DFT results

Task: estimate the GGA-PBEsol result for Mn3FePd3Ni (space group Imm2) (-3% uniaxial strain along [100]) (remark: not the ground state).
Answer: density of states within about 0.2 eV of the Fermi level 0.824 states/eV per atom, spin polarisation near the Fermi level -53.63 %, largest spin moment on one atom 3.590 μB, energy relative to the unstrained cell 3.331 meV/atom and uniaxial stress, positive in tension -2.644 GPa

Task: estimate the LAK result for HfMn (space group P-6m2) (remark: not the ground state).
Answer: net moment 1.58 μB per atom

Q: What does WC give for TaZr3C4 (space group P-6m2) (remark: doubtful)?
A: The density of states within about 0.2 eV of the Fermi level is 0.238 states/eV per atom.

Task: estimate the PET-OMat-S (machine-learned potential) result for ThSi (space group P6_3/mmc) (-1.5% uniaxial strain along [0001]).
Answer: volume 33.1 Å³ per atom
Experiment gives unstrained ThSi (Pnma) a volume of 24.08 Å³/atom (diffraction).

Task: estimate the HSE06@PBE result for Ta2O5 (space group Pbam) (+1.12% shear strain between [010] and [100]).
Answer: calculated band gap 4.82 eV
Experiment gives unstrained Ta2O5 (phase not stated) a band gap of 4.2 eV (300 K).

Task: estimate the r²SCAN result for CsCa4AsO3 (space group P-6m2).
Answer: volume 25.3 Å³ per atom

Q: What does GGA-PBEsol give for Cu8O3S (space group P-42m) (-2% uniaxial strain along [110])?
A: The hole mass (harmonic mean over directions) is 0.325 m_e, the energy relative to the unstrained cell is -0.029 meV/atom and the uniaxial stress, positive in tension is 0.045 GPa.

Q: What does GGA-PBEsol give for lonsdaleite (C)?
A: The elastic constant C33 is 1337 GPa and the elastic constant C44 is 462.5 GPa.